r2SCAN gives a (1 1 2)-oriented surface of sodium zinc tin germanide Na2ZnSn4Ge (space group Cc, No. 9) (remark: may be polar) a specific surface energy of 0.57 J/m².
r2SCAN gives TiPtGa (space group P63/mmc) a formation energy of -0.89 eV/atom.
r2SCAN0 gives B2Ba2HgO6 (space group Aea2, No. 41) a calculated bandgap of 5.38 eV.
r2SCAN gives Cd2Cs2HgSTe3 (space group C2, No. 5) (no spin) a density ρ of 5.43 g/cm^3 and an atomisation energy per atom of 2.35 eV/atom.
r2SCAN+U gives the niobium vanadium oxide Nb2VO4 (space group Cm, No. 8) a volume of 11.5 Å^3/atom.
LDA predicts that the Ti-Ta compound Ti2Ta (space group I4/mmm, No. 139) has a modulus of elasticity in shear of 26 GPa and a Young's modulus of 73 GPa.
r2SCAN gives Ac2CuSbTe2Se3 (space group Pnma) a density ρ of 7.23 g/cm^3, a decomposition energy ΔE_d (compound minus competing phases) of 71 meV/atom and an atomisation energy per atom of 4.14 eV/atom.
HSE06 gives the gadolinium ruthenium zinc boride GdRuZnB6 (space group Pbam, No. 55) a calculated bandgap of 0.86 eV.
In the lab, Co0.75Mn0.25 (alloy, Fm-3m) shows a saturation moment per atom of 0.5 μB (magnetisation). r2SCAN gives the Mn-Co compound MnCo3 (space group Cmcm, No. 63) a magnetic moment of 2.27 μB/atom.
r2SCAN+U gives the calcium manganese oxide CaMn2O3 (space group P-3m1, No. 164) a modulus of elasticity in shear of 67 GPa and a Young's modulus of 174 GPa.
r2SCAN predicts that a (20-21)-oriented surface of GeOTm (space group P63mc, No. 186) (remark: may be polar) has a specific surface energy of 1.11 J/m².
r2SCAN+rVV10 predicts that the (10-10) surface of Ba8PtHf7O24 (space group P-3m1) has a specific surface energy of 1.53 J/m².
HSE06 gives the gold indium oxide AuInO2 (space group R-3m, No. 166) a formation energy of -1.00 eV/atom.
HSE06 gives ZnSn(BO3)2 (space group R-3) a magnetic moment of 0.00 μB/atom.
r2SCAN predicts that FeP4 (space group C2221) has a κ_lat along the a axis at 300 K from the phonon Boltzmann equation in r2SCAN of 40.28 W/(m K), a κ_ph(300 K) parallel to b from the Peierls–Boltzmann equation at the r²SCAN level of 34.89 W/(m K), a c-axis phonon thermal conductivity κ_ph at T = 300 K (Boltzmann transport equation, r²SCAN meta-GGA) of 31.31 W/(m K), a MFP below which phonons contribute 50% of κ_lat at 300 K (r²SCAN, BTE) of 67.0 nm, an average lattice thermal conductivity κ_L at 300 K without isotope scattering (Boltzmann transport equation, r2SCAN) of 35.77 W/(m K) and a 4ph scattering rate Γ_4ph normalised by the total rate for heat-carrying modes at 300 K (BTE with r2SCAN force constants) of 3.7 %.
Boltzmann equation in PET-MAD, on a structure that the potential relaxed and DFT didn't predicts that AgGeLa3S4Se3 (space group P63, No. 173) (temperature: 300) has a proportion of lattice thermal conductivity due to interband phonon tunnelling at 300 K (Boltzmann transport, machine-learned interatomic potential) of 12.62 %, a four-phonon scattering fraction for heat-carrying phonons at 300 K (BTE, MLIP) of 9.0 %, a Λ at κ_cum/κ_L = 0.5 (MLP-based phonon BTE, 300 K) of 20.1 nm, a phonon thermal conductivity along a at 300 K from the BTE with MLIP force constants of 1.03 W/(m K), a lattice contribution to the thermal conductivity along b at 300 K (Boltzmann transport, ML interatomic potential) of 1.03 W/(m K) and a lattice thermal conductivity κ_L in the c direction at 300 K from the phonon BTE with a machine learning interatomic potential of 1.84 W/(m K).
r2SCAN+rVV10 gives a (1 0 1)-oriented surface of AsCd2I (space group I-42d, No. 122) (remark: perhaps lowered by a distortion) a specific surface energy of 0.44 J/m².
HSE06 with spin-orbit coupling gives TlSbTe2 (space group R-3m) a HSE06+SOC band gap of 0.00 eV, an E_inv (HSE06, negative for inverted bands) of 0.00 eV and a HSE06 topological band gap of 0.00 eV.
r2SCAN gives the (116) surface of Be2NiO3 (space group P42/mmc) (no spin) an ionisation energy of 4.66 eV.
a photodiode's simulation (drift-diffusion, with HSE06's gap and AMSET on r2SCAN's bands) gives spinel magnesium indium sulfide (wavelength: 248, thickness: 2000, diameter: 50, bias: 3, gap: HSE06, bands: semilocal) a bandwidth (BW) as a photodiode of 3.56 GHz, a quantum efficiency under 248 nm illumination of 100 %, a bandwidth × quantum efficiency of 3.56 GHz and a saturation current density J_sat of 199.6 A/cm².
PBEsol predicts that Ti3SiB4 (space group P-6m2) has a density ρ of 4.42 g/cm^3, a decomposition energy ΔE_d (compound minus competing phases) of 53 meV/atom and a Fermi-level density of states of 0.23 per eV per atom.
r2SCAN+U gives FLaO2V (space group Pnma, No. 62) a maximum atomic magnetic moment μ_max of 2.15 μ_B, a saturation magnetisation μ_0M_s of 0.00 T and a FM stabilisation energy against the most favourable competing order of -36 meV per magnetic atom.
r2SCAN predicts that the barium cadmium phosphide BaCd2P2 (space group P-3m1, No. 164) has an energy separation to the next conduction band at the CBM of 1.09 eV, a closest approach in energy of the top valence band to the next lower band around the VBM of 0.00 eV, an effective hole mass m_h* along the direction of smallest mass of 0.35 m₀, a highest hole effective mass in any crystal direction of 0.70 m₀, an absolute VBM offset between spin channels of 0.00 eV and a separation ΔE between the top valence band and the next lower band at the hole band edge of 0.00 eV.
Meep, on r2SCAN with the gap of HSE06 gives B4Cu4Se7Te (space group P1, No. 1) (gap: HSE06, wavelength: 450, period: 100, width: 30, height: 150) a wire-grid extinction ratio (ER) at λ = 450 nm of 1.4 dB and a wire grid polarizer transmission (450 nm) of 97 %.